Simulation summary

| Formula | Symmetry | System | experiment | Functional | Remark | Result |
|---|---|---|---|---|---|---|
| orthorhombic Al2InN3 | Immm, No. 71 | - | - | DFT (PBE) | - | computed smallest valence-to-conduction band gap at the same k-point 2.579 eV |
| 3R-CuCrO2 | - | - | ordered moment 2.8 μB (single crystal, for Cr, 5 K, neutron diffraction) | WC | not the ground state | highest spin magnetic moment among all atomic sites 2.672 Bohr magnetons |
| trigonal B2AlP2As | P3m1, No. 156 | - | - | MS2 | - | V/N 15.1 A^3/atom |
| CdSn2ZnO4 | P4mm | - | - | PBE+D3(BJ) | - | a-axis length 3.929 angstrom; c 8.805 angstrom; ρ 5.855 g/cc; average nearest-neighbor distance 2.155 angstrom |
| Hf3ZrN2 | Amm2 | +1.5% biaxial strain in the (100) plane | - | DFT (PBE) | - | mean density of states in a window of roughly ±0.2 eV centred on EF 0.441 states/eV per atom; E_strained − E_unstrained 8.466 meV atom⁻¹; average in-plane normal stress (+ tensile, − compressive) 5.667 GPa |
| tetragonal Pb2F2ClBr | P4mm, No. 99 | uniaxial strain ε = -1.5% along [100] | - | DFT (PBE) | - | lowest optical phonon frequency at Γ (imaginary shown as negative) 26.58 cm^-1; direction-averaged optical dielectric constant 4.757; long-wavelength index of refraction (isotropic average) 2.181 |
| tetragonal Sc3InAl3N7 | I4mm, No. 107 | [110]–[001] shear strain: +2.25% | - | DFT (PBEsol) | - | average nearest-neighbor distance 2.046 angstrom; shortest bond length from In to its first coordination sphere 2.194 angstrom; longest center-to-vertex distance in the In coordination polyhedron 2.394 angstrom |
| rhombohedral MoSTe | R3m, No. 160 | at a pressure of 2 GPa | - | PBE+D3(BJ) | without LO-TO splitting | highest Γ-point phonon frequency 420 cm^-1 |
| rhombohedral InAlPAs | R3m, No. 160 | -0.5% isotropic strain within the (0001) plane | - | AM05 | - | directionally averaged hole effective mass (harmonic mean) 0.158 m_0 |
| Cd2PI | - | 2D sheet, at the lattice parameters of Cd2AsI | - | DFT (PBE) | doubtful | VBM depth below vacuum 4.51 eV |
| hcp Fe | - | uniaxial strain ε = -1.5% along [11-20] | unstrained Fe (Im-3m): volume 11.73 Å³/atom (diffraction) | PET-OMAD-S (machine-learned potential) | - | V/N 9.7 A^3/atom |
| LaSnAlTiO6 | F-43m | -3.6% uniaxial strain along [001], other dimensions held | - | PET-OMAD-S (machine-learned potential) | - | E_strained − E_unstrained 15.73 meV atom⁻¹; uniaxial normal stress (compression negative) -12.93 GPa |
| HfNBr | - | 2D sheet, ε_biax = +3% in plane | - | PBE0@PBE | - | computed smallest valence-to-conduction band gap at the same k-point 3.687 eV |
| rhombohedral SnPbGe2 | R3m, No. 160 | - | - | MACE-MPA-0 (machine-learned potential) | - | V/N 30.3 A^3/atom |
| Na2PO8Cl | P3 | -3% uniaxial strain along [0001] | - | MACE-MPA-0 (machine-learned potential) | - | E_strained − E_unstrained 1.011 meV atom⁻¹; uniaxial normal stress (compression negative) -0.740 GPa |
| hexagonal TiO2 | P63/mmc, No. 194 | - | TiO2 (anatase, I41/amd): hole mass 0.8 m_e | DFT (PBEsol) | doubtful | directionally averaged hole effective mass (harmonic mean) 1.424 m_0 |
| monoclinic TaNbO5 | P2/m, No. 10 | - | - | PET-OMat-S (machine-learned potential) | - | V/N 12.8 A^3/atom |
| tetragonal Fe5Co3Pt2 | P4/mmm, No. 123 | -2% isotropic strain within the (001) plane | - | MACE-MPA-0 (machine-learned potential) | - | E_strained − E_unstrained 5.260 meV atom⁻¹; average in-plane normal stress (+ tensile, − compressive) -3.345 GPa |
| β-Si3N4 | - | at a pressure of 8 GPa | Si3N4 (P63/m) at ambient pressure: volume 10.39 Å³/atom (200 K, diffraction) | non-SCC DFTB (tight binding) | - | V/N 10.2 A^3/atom |
| orthorhombic Ag2CdGeSe4 | Aem2, No. 39 | - | - | r2SCAN meta-GGA | doubtful: it includes the strain energy of another functional's geometry | ΔE relative to the I-4 configuration 6.439 meV atom⁻¹ |
| WMoP2As2 | Cm | -1% uniaxial strain along [001] | - | AM05 | - | mean density of states in a window of roughly ±0.2 eV centred on EF 0.184 states/eV per atom |
| GeBi2Te4 | - | 2D sheet, in-plane uniaxial ε = -1%, ⊥ shortest lattice translation | - | HSE06@PBE | - | computed band gap 0.74 eV |
| hexagonal CuBSi | P63/mmc, No. 194 | at the lattice parameters of AuBSi | - | DFT (PBEsol) | - | mean density of states in a window of roughly ±0.2 eV centred on EF 0.170 states/eV per atom |
| rhombohedral Sb2Se2Te | R-3m, No. 166 | +3% isotropic strain within the (0001) plane | - | DFT-LDA | - | E_strained − E_unstrained 11.96 meV atom⁻¹; average in-plane normal stress (+ tensile, − compressive) 2.345 GPa |